r2SCAN meta-GGA run on In₄N₂PSb in P1 finished: D(E) averaged from about 0.4 eV below to about 0.4 eV above E_F = 0.174 states/eV per atom
DFT (PBEsol) run on AgIrSi₂(100) in Pmn2₁, 3.6 Å slab finished: surface energy = 1.33 J/m2
PBE0@PBE run on BaHCl (barium hydride chloride), slab cut parallel to the (100) plane, about 9 Å thick, with lead in place of the outermost barium finished: calculated bandgap = 3.63 eV
DFT (PBEsol) run on Al₂Cu₃, slab cut parallel to the (001) plane, thickness ≈ 8 Å, indexed as {210} in the underlying cubic cell finished: lattice parameter a = 3.630 angstrom, lattice parameter b = 8.127 angstrom, average distance from each atom to its closest neighbor = 2.466 angstrom, distance between the outermost atomic planes = 7.126 angstrom
DFT (PBEsol) run on ordered Cd₀.₅Hg₀.₅S in Cm finished: average distance between Cd and its 4 nearest neighbours = 2.527 angstrom, average distance between Hg and its 4 nearest neighbours = 2.547 angstrom
DFT (PBEsol) run on NbTiO4 in Cmmm, (100) surface, 6.6 Å film finished: surface energy = 0.64 J/m2
HSE06@PBE run on SnCdNa₂Te₄(100) in I4̄2m, 8.2 Å slab finished: EA = 4.23 eV
HSEsol run on AlGaNP(112̄0) in P3m1, 8.7 Å slab finished: calculated bandgap = 1.59 eV
HSE06 hybrid DFT run on GaAlFeMnF₁₀ in Cm finished: calculated bandgap = 3.81 eV
PET-OMat-S+D3(BJ) (machine-learned potential) run on ordered MoSe₁.₅Te₀.₅ in P3m1, neutral Mo-site vacancy (VMo) (next to 3 Se and 3 Te), 24-atom supercell, elemental reference states finished: E_f = 3.54 eV
SevenNet-0 (machine-learned potential) run on AlGa2P3O12 in C2 finished: S-wave velocity of the polycrystalline material = 3.053 km/s, Debye temperature (elastic) = 418.0 K
DFT (PBE) run on PtSnSe₄ in C2/m, ultrathin sheet, 2L finished: VBM depth below vacuum = 5.44 eV
DFT (PBE) run on SnZrZn₄SiGeN₈ in P1 finished: electron band mass = 0.25 m0
PET-OMat-S (machine-learned potential) run on Al3InGa2As6 in P1 finished: E_form = -0.38 eV/atom
DFT (PBEsol) run on TiSnS4 in Imma, (110) surface, 12.5 Å film finished: EA = 5.57 eV
r2SCAN meta-GGA run on CdGa₂S₄ (cadmium thiogallate) in C2 finished: volume per atom = 22.8 Å³ per atom; vs expt.: CdGa2S4 (I-4): volume 22.37 Å³/atom (diffraction)